First-principles data

formula, space group, case, method, remark, result, experiment
hexagonal Be2 Os1, "P63/mmc, No. 194", at the lattice parameters of Be2Fe, PBEsol, -, average distance from each atom to its closest neighbor 2.174 angstrom; Os-site bond length averaged over the 16 nearest neighbours 2.447 angstrom, -
zinc blende CdTe, -, -, PET-MAD-S 1.6 (machine-learned potential), without LO-TO splitting, highest-frequency Γ mode without LO–TO splitting 132 cm-1, highest zone-centre phonon 141 cm⁻¹ (Raman scattering)